Experiment gives Ga0.75Al0.25N (alloy, P63mc) a band gap of 3.95 eV (film, 106 nm, 300 K, spectroscopic ellipsometry). When an As substitutional on N (As_N) (site 3 of 4) in ordered Ga₀.₇₅Al₀.₂₅N (P3m1) (on 1 of 16 sublattice sites) is calculated with r2SCAN meta-GGA, the calculated widest gap near the Fermi level is 1.102 eV and the calculated gap between filled and empty levels is 1.102 eV.